First-principles data

Formula  Symmetry  System  experiment  Theory  Volume per atom [A^3/atom]
NbTiAl₁₀  P312  -  -  vdW-DF-cx  16
SrPtSb  P6̄m2  under biaxial strain of +1.5% in the (0001) plane  -  PET-OMat-S (machine-learned potential)  28
hexagonal cadmium telluride  -  under biaxial strain of -2% in the (112̄0) plane  unstrained CdTe (F-43m): volume 34.01 Å³/atom (diffraction)  DFT-PBEsol  34
Ga₄NPAs₂  P4̄2m  at p = 2 GPa  -  optB88-vdW  19